Within GGA-PBEsol, tetragonal Cs2NaLaCl6 (cesium sodium lanthanum chloride) [P4/mmm] is found to have an elastic tensor component C33 of 55.35 GPa, an elastic tensor component C44 of 6.59 GPa, a Poisson's ratio from the Hill-averaged bulk and shear moduli of 0.287, a polycrystalline longitudinal sound velocity of 3.167 km/s, a v_t (polycrystal) of 1.731 km/s and a Debye temperature from elastic constants of 179.6 K.

tetragonal Cd2 Mg3 O5 [I4/mmm] ((100) biaxial strain, ε = +2.4%) was studied in vdW-DF-cx (remark: doubtful), where its directionally averaged hole effective mass (harmonic mean) equals 0.687 mₑ.

In the lab, NbC (Fm-3m) shows a density of 7780 kg/m³ (298 K). NbC [P63/mmc] was studied in GGA-PBEsol, where its ρ equals 6.751 g/cm3, its average nearest-neighbour interatomic distance equals 2.122 angstrom, its cell length a equals 3.676 angstrom, its unit-cell edge length c equals 4.410 angstrom and its average of the 4 shortest interatomic distances from the Nb site equals 2.143 angstrom.

As measured, Sb2Te3 (R-3m) at ambient pressure has a volume of 31.24 Å³/atom (diffraction). beta-Sb2Te3 [C2/m] (at 1 GPa) was studied in PBE+D3(BJ), where its V/N equals 29.8 Å³ per atom.

When Sr2TiO4 (I4/mmm) is measured, the volume is 13.58 Å³/atom (diffraction). Ruddlesden-Popper Sr2TiO4 [I4/mmm] was studied in WC, where its V/N equals 13.5 Å³ per atom.

Ag2InSn [P3m1] was studied in r²SCAN (remark: doubtful), where its average DOS within approximately ±0.2 eV of the Fermi level equals 0.306 states/eV per atom.

Within DFT-LDA, tetragonal Al1 B3 N4 [P-4m2] (+3% (110) biaxial strain, out-of-plane dimension fixed) is found to have an electron band mass of 0.48 mₑ.

Zr2CoSn4 [Cmcm] was studied in GGA-PBE, where its cell length a equals 4.227 angstrom, its length of lattice vector b equals 33.45 angstrom and its unit-cell edge length c equals 4.230 angstrom.

Within PW91+U, tetragonal Li4 O10 Si2 Ti1 Zr1 [P4mm] (+2.4% (001) biaxial strain, out-of-plane dimension fixed) is found to have an electron band mass of 2.18 mₑ.

Within GGA-PBE, tetragonal I6 Li1 Na1 O16 [P-4] ((100) biaxial strain, ε = -1.6%) (remark: doubtful: the cells may differ in a second way, such as a distortion that only some of them made, so their differences needn't come from the stated change) is found to have an electron band mass of 1.32 mₑ.

rhombohedral Al1 As1 O3 [R3m] (pressure: 1.5 GPa) was studied in GW (G0W0@PBE), where its theoretical minimum direct band gap equals 6.344 eV.

orthorhombic Cr1 N3 Nb2 [Immm] was studied in SevenNet-l3i5 (machine-learned potential), where its V/N equals 10.3 Å³ per atom.

Within WC, NiO [Fm-3m] (+2.4% biaxial strain in the (001) plane, other dimensions held) (remark: not the ground state) is found to have a spin polarisation of the electronic states near the Fermi level of 3.61 %.

In experiments on NaBiS2 (alloy, Fm-3m), the band gap is 1.4 eV (nanostructure, optical absorption). Within HSE06@PBE, rhombohedral NaBiS2 (sodium bismuth disulfide) [R-3m] is found to have a theoretical minimum direct band gap of 2.224 eV.

Within LAK, orthorhombic Ge2 Hf1 Ti1 [Pmmn] is found to have an average DOS within approximately ±0.4 eV of the Fermi level of 0.428 states/eV per atom.

MoSiC2 [P63mc] (+2% biaxial strain in the (0001) plane) was studied in GGA-PBEsol, where its strain perpendicular to the (0001) plane equals -1.093 %.

Within HSE06@PBE, BaNCTeCl [P21/m] (+1.2% biaxial strain in the (100) plane) is found to have a theoretical energy gap of 3.58 eV.

monoclinic S3 Se1 Sn2 [Cm] was studied in r2SCAN+D3(BJ), where its cell length a equals 24.98 angstrom, its length of lattice vector b equals 3.702 angstrom, its unit-cell edge length c equals 6.404 angstrom, its ρ equals 4.787 g/cm3, its average nearest-neighbour interatomic distance equals 2.593 angstrom and its lattice angle β of the conventional cell equals 104.8 °.

Within r²SCAN, MgZnSiGeO6 [R3] (remark: doubtful) is found to have a directionally averaged hole effective mass (harmonic mean) of 3.146 mₑ.

trigonal C1 N2 Ta6 [P312] was studied in SevenNet-0 (machine-learned potential), where its bulk modulus K equals 281 GPa.

tetragonal HfTiO4 (hafnium titanate) [I41/amd] (at the lattice parameters of HfSiO4) was studied in GGA-PBE, where its average nearest-neighbour interatomic distance equals 1.797 angstrom and its average of the 4 shortest interatomic distances from the Ti site equals 1.749 angstrom.

SrCaNb2O6 [P4/mmm] was studied in MACE-MPA-0 (machine-learned potential), where its V/N equals 13.4 Å³ per atom.

Within GGA-PBE, tetragonal Nb1 O6 Sr2 Zr1 [P4/mmm] is found to have a V/N of 14.0 Å³ per atom.

Measurements on unstrained FeN (F-43m) find a volume of 9.99 Å³/atom (diffraction). γ''-iron mononitride ((001) biaxial strain, ε = +2.4%) was studied in PET-MAD-S 1.6 (machine-learned potential), where its V/N equals 9.4 Å³ per atom.